M05-2X run on S2 Sb3 Sc1 Se2 Te2 in Cm finished: calculated smallest direct gap = 3.028 eV
r2SCAN run on calcium tungsten oxide (CaWO4) in I4_1/a finished: lowest optical phonon at the zone centre (negative if imaginary) = 84.70 cm⁻¹, mean electronic relative permittivity = 3.605, long-wavelength refractive index (mean over directions) = 1.899, birefringence (extraordinary less ordinary index) = 0.012 [observed: electronic permittivity = 3.75 (scheelite, along c), refractive index = 1.918 (scheelite, at 589 nm), size of the birefringence = 0.016 (scheelite, single crystal, at 589 nm)]
r2SCAN run on Al4 Ge3 P4 Si1 in Cm, +2% biaxial strain in the (001) plane, other dimensions held (remark: doubtful) finished: mean electronic relative permittivity = 9.775, long-wavelength refractive index (mean over directions) = 3.127
PET-OMat-S (machine-learned potential) run on chromium zinc silicide (Cr6ZnSi) in P4/mmm finished: elastic constant C44 = 112.3 GPa, Poisson's ratio (Hill average) = 0.190, longitudinal speed of sound in a polycrystal = 5.793 km/s, transverse speed of sound in a polycrystal = 3.585 km/s, elastic Debye temperature = 509.4 K
SCAN+rVV10 run on intermetallic CrRh2 in P6_3/mmc, -1% biaxial strain in the (11-20) plane finished: calculated band gap = 0.0 eV
RPA@r2SCAN run on InNiSb in F-43m finished: formation energy = -0.2 eV per atom
MACE-MPA-0+D3(BJ) (machine-learned potential) run on cesium cadmium zirconium sulfide (Cs2Cd3Zr2S8) in P-1 finished: shear modulus (Hill average) = 8.45 GPa, Young's modulus (Hill average) = 22.00 GPa, Poisson's ratio (Hill average) = 0.301, longitudinal speed of sound in a polycrystal = 2.747 km/s, transverse speed of sound in a polycrystal = 1.465 km/s, elastic Debye temperature = 158.1 K
WC run on magnesium cadmium oxide (MgCdO2) in R-3m finished: calculated band gap = 1.4 eV
PBEsol run on B1 BaO, +1.5% shear strain between [001] and [110] (remark: without LO-TO splitting) finished: highest zone-center phonon frequency = 79 cm⁻¹ [observed: unstrained BaO (Fm-3m): highest zone-centre phonon = 146 cm⁻¹ (infrared TO mode)]
HSE06+D3(BJ) run on Cl1 O1 Tl1 in Pmmn finished: calculated band gap = 2.0 eV
OFR2 run on cobalt oxide (CoO) in P4_2/mmc finished: net magnetic moment = 0.2 μB per atom
PBEsol run on intermetallic HfZr2Pd in P4/mmm finished: bulk modulus = 127 GPa